First-principles data

With PET-MAD-S 1.6+D3(BJ) (machine-learned potential), we obtain for WCl2Br2 (Cm) (at 3 GPa) an atomic volume of 23 A^3/atom.

With DFT-LDA, we obtain for K2O6BrCl (R3m) (+1.2% uniaxial strain along [1-100]) a reciprocal of the direction-averaged inverse hole effective mass of 2.294 m_e.

With DFT (PBE), we obtain for Sc2InAlN4 (R-3m) (remark: doubtful: it includes the strain energy of another functional's geometry) a formation energy per atom of -1.3 eV per atom.

Calculations on Nb5Ta5Si6 (#82) ((001)-plane biaxial strain: +0.8%) with MACE-MPA-0 (machine-learned potential) yield a ΔE vs. the undeformed cell of 2.623 meV per atom and a mean in-plane stress (negative in compression) of 3.246 GPa.

With PET-MAD-S 1.6 (machine-learned potential), we obtain for Zr2Pt3Se10 (P-3m1) (remark: doubtful: it includes the strain energy of another functional's geometry) a formation energy per atom of -0.9 eV per atom.

Calculations on MoReO6 (#128) with MACE-MPA-0 (machine-learned potential) (remark: doubtful: the cells may differ in a second way, such as a distortion that only some of them made, so their differences needn't come from the stated change) yield an energy relative to the ordered P4212 structure of -5.657 meV per atom.

With DFT (PBE), we obtain for CuAu-I ordered GaInAs2 (#115) (remark: doubtful) an elastic tensor component C44 of 39.13 GPa, an isotropic Poisson ratio (VRH) of 0.275, an empirically estimated Vickers hardness of 4.270 GPa, a polycrystalline longitudinal sound velocity of 4.202 km/s, a shear sound speed (polycrystalline) of 2.341 km/s and a θ_D from elastic constants of 259.0 K.

Calculations on Pb2GeSn (#25) with DFT (PBEsol) yield a formation energy per atom of 0.2 eV per atom.

Calculations on Ti6CrC4Si (#187) with DFT (PBE) yield a cell parameter a of 3.055 Å, a cell parameter along the c axis of 18.07 Å, a crystallographic density D_x of 4.722 g/cm3 and a mean nearest-neighbor separation of 2.216 Å.

Calculations on vanadyl molybdate (#107) with DFT (PBEsol) yield a formation energy per atom of -2.1 eV per atom.

Calculations on cubic gallium(III) arsenide (-3% [111] uniaxial strain) with PBE+D3(BJ) yield a lowest zone-center optical phonon frequency (negative if imaginary) of 271.2 cm^-1.

In experiments on SrCoO2.5 (Ima2), the ordered moment is 3.12 μB (for Co, give or take 0.13, the larger of two, on the octahedral site, at 10 K, by neutron diffraction, on a powder). Calculations on Sr2Co2O5 (P4/mmm) with DFT (PBE) yield a D(E) averaged from about 0.2 eV below to about 0.2 eV above E_F of 0.645 states/eV per atom, a spin polarization near the Fermi level of -87.54 % and a largest atomic spin magnetic moment of 2.135 Bohr magnetons.

With DFT (PBEsol), we obtain for Ga4In2As5Sb (#156) (-2% [11-20] uniaxial strain) an atomic volume of 25 A^3/atom.

Calculations on CuCo2W (#156) with PW91 yield a D(E) averaged from about 0.2 eV below to about 0.2 eV above E_F of 1.085 states/eV per atom, an avg. Fermi velocity v_F of 2.724 10⁵ m/s, a spin polarization near the Fermi level of -43.27 % and a largest atomic spin magnetic moment of 1.623 Bohr magnetons.

With SevenNet-l3i5 (machine-learned potential), we obtain for 1T-MnLi2O2 (+1.5% [0001] uniaxial strain) (remark: without LO-TO splitting) a highest phonon wavenumber at q = 0 (without LO–TO splitting) of 542 cm^-1.

With MACE-MPA-0 (machine-learned potential), we obtain for RhSr2O2S2 (#139) (remark: without LO-TO splitting) a highest phonon wavenumber at q = 0 (without LO–TO splitting) of 267 cm^-1.